Simulation summary

HSE run on BiSbSe3 (space group P2_1/m) finished: computed E_gap = 0.97 eV
rVV10 run on Sr2TeI2 (space group P-3m1), +1% equibiaxial strain in (0001) finished: computed E_gap = 2.57 eV
HISS run on Ni2TaAl3 (space group Cmmm), using the Ti2TaAl3 cell parameters finished: computed E_gap = 0.00 eV
HSEsol run on InGa3NAs3 (space group Pm), +1% equibiaxial strain in (010) finished: computed E_gap = 0.00 eV
GGA-PBEsol run on Cs2HgGeSe4 (space group I-42m), uniaxial [110] strain of -2.4% finished: computed E_gap = 1.45 eV
TM run on LaMnSi (space group P4/nmm), using the LaMnGe cell parameters finished: computed E_gap = 0.00 eV
DFT-LDA run on MgLaNi2Si2 (space group P-3m1) finished: computed E_gap = 0.00 eV
AM05 run on W3MoSi8 (space group P4/mmm) finished: computed E_gap = 0.00 eV
DD-r2SCANH run on SiAsN (space group P213) finished: computed E_gap = 1.62 eV
r2SCAN-L run on orthorhombic copper germanium selenide finished: computed E_gap = 0.00 eV; vs observed: band gap = 0.78 eV
GGA-PBEsol run on ZrGe3Si2N8 (space group R-3m) finished: computed E_gap = 1.14 eV
HISS run on hcp Sn (space group P63/mmc) finished: computed E_gap = 0.00 eV; vs observed: Sn (α (gray tin), Fd-3m): band gap = 0.0 eV (zero-gap)
DFT-LDA run on YBiO3 (space group R3c) finished: computed E_gap = 3.11 eV; vs observed: YBiO3 (defective fluorite-type cubic, Fm-3m): smallest direct gap = 3.6 eV (film, spectroscopic ellipsometry and optical transmission)
GLLB-SC run on Mg3ZnO4 (space group Pm-3m), -4.5% [111] uniaxial strain, lateral dimensions fixed finished: computed E_gap = 4.58 eV
DD-RSH-CAM+SOC run on Li2SiTeO6 (space group R3) finished: computed E_gap = 7.82 eV
HSE12 run on ZnV2Te4 (space group C2/m) finished: computed E_gap = 0.00 eV